defect chalcopyrite ZnGa2Se4: calculated and measured properties

### Lattice constant c
| source | value | notes |
|---|---|---|
| expt. | 10.99 Å | defect chalcopyrite, 298 K, structure uncertain |
| LAK | 11.08 Å | calculated |
| BLYP | 11.32 Å | calculated |
| r2SCAN+rVV10 | 10.87 Å | calculated |
| vdW-DF-cx | 10.89 Å | calculated |
| HSEsol | 10.82 Å | calculated |
| rVV10 | 11.11 Å | calculated |
| r2SCAN | 10.93 Å | calculated |
| optB86b-vdW | 10.95 Å | calculated |
| HSE06 | 10.96 Å | calculated |
| PBEsol | 10.87 Å | calculated |
| LDA | 10.75 Å | calculated |
| PBE0 | 10.93 Å | calculated |
| PBE | 11.07 Å | calculated |
| PBE+D3 | 10.9 Å | calculated |

### Band gap
| source | value | notes |
|---|---|---|
| expt. | 2.47 eV | powder, 295 K, diffuse reflectance |
| LDA | 1.42 eV | calculated |
| revPBE+D3 | 1.64 eV | calculated |
| r2SCAN+D3(BJ) | 2.11 eV | calculated |
| GW (G0W0@r2SCAN) | 2.90 eV | calculated |
| r2SCAN | 2.04 eV | calculated |
| HISS, on the r2SCAN structure | 2.92 eV | calculated |
| PBEsol with ACBN0's U's, on the r2SCAN structure | 2.29 eV | calculated |
| LAK | 2.24 eV | calculated |
| PBEsol | 1.45 eV | calculated |
| mTASK, on the r2SCAN structure | 3.00 eV | calculated |
| PBE+D4 | 1.52 eV | calculated |
| HSE06 | 2.52 eV | calculated |
| an optimally tuned hybrid with spin-orbit coupling, on the r2SCAN structure | 2.80 eV | calculated |
| HSEsol | 2.50 eV | calculated |

### Density
| source | value | notes |
|---|---|---|
| expt. | 5.21 g/cm³ | defect chalcopyrite, structure type marked uncertain |
| expt. | 5.1 g/cm³ | - |
| PBEsol | 5.252 g/cm³ | calculated |
| PBE | 4.93 g/cm³ | calculated |
| r2SCAN+D3 | 5.21 g/cm³ | calculated |
| HSEsol | 5.26 g/cm³ | calculated |
| r2SCAN | 5.1 g/cm³ | calculated |
| r2SCANh | 5.12 g/cm³ | calculated |
| HSE06 | 5.04 g/cm³ | calculated |
| HSE06+D3 | 5.35 g/cm³ | calculated |
| rev-vdW-DF2 | 5.1 g/cm³ | calculated |
| r2SCAN+rVV10 | 5.21 g/cm³ | calculated |

### Lattice constant a
| source | value | notes |
|---|---|---|
| expt. | 5.496 Å | defect chalcopyrite, 298 K, structure assignment uncertain |
| PBE0 | 5.592 Å | calculated |
| OFR2 | 5.512 Å | calculated |
| PBE | 5.63 Å | calculated |
| HSE06 | 5.596 Å | calculated |
| B3LYP | 5.703 Å | calculated |
| LDA | 5.433 Å | calculated |
| rev-vdW-DF2 | 5.559 Å | calculated |
| MS2 | 5.551 Å | calculated |
| PBEsol | 5.505 Å | calculated |
| BEEF-vdW | 5.663 Å | calculated |
| r2SCAN | 5.567 Å | calculated |
| r2SCAN+D4 | 5.535 Å | calculated |
| optB86b-vdW | 5.552 Å | calculated |
| LAK | 5.658 Å | calculated |

### Highest zone-center phonon (calculated without LO-TO splitting)
| source | value | notes |
|---|---|---|
| expt. | 259 cm⁻¹ | room-temperature Raman |
| r2SCAN | 254 cm⁻¹ | calculated |
| PBE | 240.8 cm⁻¹ | calculated |
| PET-OMAD-S (machine-learned potential) | 253.1 cm⁻¹ | calculated |
| PBEsol | 253.8 cm⁻¹ | calculated |
| PET-OMat-S (machine-learned potential) | 239.3 cm⁻¹ | calculated |
| r2SCAN+rVV10 | 259 cm⁻¹ | calculated |